orthorhombic MnLaSi₂ [Cmcm, No. 63] / PBEsol / a 4.108 angstrom / b-axis length 17.51 angstrom / cell length c 3.992 angstrom / density ρ 5.781 g cm⁻³ / average distance from each atom to its closest neighbor 2.538 angstrom / shortest bond length from La to its first coordination sphere 3.093 angstrom [experiment: a = 4.191, b = 17.68, c = 4.073 Å (powder X-ray diffraction, on the paper's own axes)]
hexagonal HfSiC₂ [P6₃mc, No. 186], at 10 GPa / PBEsol / a 3.287 angstrom / cell length c 10.53 angstrom / density ρ 7.769 g cm⁻³ / average distance from each atom to its closest neighbor 1.914 angstrom / shortest bond length from Si to its first coordination sphere 1.826 angstrom / longest Si–neighbour distance in the first coordination sphere 1.960 angstrom
orthorhombic ordered Cd₀.₇₅Mg₀.₂₅Se [Cmmm, No. 65] / PBEsol / a 7.912 angstrom / b-axis length 11.20 angstrom / cell length c 3.959 angstrom / density ρ 6.413 g cm⁻³ / average distance from each atom to its closest neighbor 2.784 angstrom
orthorhombic CrCsGeO₄ [Pna2₁, No. 33] / PBE+U / a 9.411 angstrom / b-axis length 9.564 angstrom / cell length c 5.831 angstrom
monoclinic MgSiO₃ [C2/m, No. 12], -3% biaxial strain in the (100) plane / LDA / a 12.66 angstrom / b-axis length 2.797 angstrom / cell length c 5.402 angstrom / density ρ 3.532 g cm⁻³ / average distance from each atom to its closest neighbor 1.674 angstrom / shortest bond length from Si to its first coordination sphere 1.579 angstrom [experiment: unstrained MgSiO3 (enstatite, Pbca): density 3.19 g/cm³ (initial density before shock)]
zinc-blende HfC [F-43m], at 8 GPa / PBEsol / a 4.921 angstrom / density ρ 10.62 g cm⁻³ / average distance from each atom to its closest neighbor 2.131 angstrom / shortest bond length from Hf to its first coordination sphere 2.131 angstrom / longest Hf–neighbour distance in the first coordination sphere 2.131 angstrom / ΔV/V0 -4.383 % [experiment: HfC (Fm-3m) at ambient pressure: density 12.6 g/cm³ (298 K)]
cubic Li₂Mg [Fd-3m, No. 227] / PBEsol / a 7.798 angstrom / density ρ 1.070 g cm⁻³ / average distance from each atom to its closest neighbor 2.916 angstrom / shortest bond length from Mg to its first coordination sphere 3.233 angstrom / longest Mg–neighbour distance in the first coordination sphere 3.377 angstrom
rhombohedral SnCdS₂ [R3m, No. 160], -1.5% uniaxial strain along [1-100] / PBE+D3(BJ) / a 4.025 angstrom / cell length c 22.64 angstrom / density ρ 4.581 g cm⁻³ / average distance from each atom to its closest neighbor 2.537 angstrom / shortest bond length from Cd to its first coordination sphere 2.449 angstrom / longest Cd–neighbour distance in the first coordination sphere 2.451 angstrom
cubic MgInLi₂ [Fm-3m, No. 225], at 2 GPa / PBEsol / a 6.509 angstrom / density ρ 3.685 g cm⁻³ / average distance from each atom to its closest neighbor 2.818 angstrom / mean Mg-site bond distance (CN = 8) 2.818 angstrom
Rh [Fm-3m], at 9 GPa / PBEsol / a 3.748 angstrom / density ρ 12.98 g cm⁻³ / average distance from each atom to its closest neighbor 2.650 angstrom / shortest bond length from Rh to its first coordination sphere 2.650 angstrom / longest Rh–neighbour distance in the first coordination sphere 2.650 angstrom / ΔV/V0 -2.784 % [experiment: Rh (Fm-3m) at ambient pressure: density 12500 kg/m³ (293 K); Rh (cubic close packed, Fm-3m) at ambient pressure: a = 3.8 Å (electrolytically deposited)]
tetragonal RuFe [P4/mmm, No. 123] / PBEsol (remark: doubtful) / a 2.570 angstrom / cell length c 3.546 angstrom / density ρ 11.13 g cm⁻³ / average distance from each atom to its closest neighbor 2.539 angstrom
tetragonal Ga₁₀NiEu₂ [I4/mmm, No. 139] / PBE+U / a 4.356 angstrom / cell length c 27.00 angstrom
delafossite InAgO₂ [R-3m, No. 166] / PBEsol / a 3.286 angstrom / cell length c 18.82 angstrom / density ρ 7.213 g cm⁻³ / average distance from each atom to its closest neighbor 2.090 angstrom [experiment: a = 3.277, c = 18.878 Å (diffraction)]
ScIn4AlN6 [Cm] / PBE / a 12.78 angstrom / b-axis length 3.484 angstrom / cell length c 8.254 angstrom / density ρ 5.748 g cm⁻³ / average distance from each atom to its closest neighbor 2.068 angstrom / lattice angle β of the conventional cell 104.8 degrees
hexagonal AuC₆ [P6/mmm, No. 191], at 12 GPa / PBEsol / a 4.231 angstrom / cell length c 4.591 angstrom / density ρ 6.278 g cm⁻³ / average distance from each atom to its closest neighbor 1.583 angstrom / shortest bond length from C to its first coordination sphere 1.398 angstrom / longest C–neighbour distance in the first coordination sphere 1.416 angstrom
W2MoSi6 [C222], +0.75% biaxial strain in the (001) plane / PBEsol / a 4.610 angstrom / b-axis length 7.993 angstrom / cell length c 6.562 angstrom / density ρ 8.682 g cm⁻³ / average distance from each atom to its closest neighbor 2.552 angstrom / shortest bond length from Si to its first coordination sphere 2.546 angstrom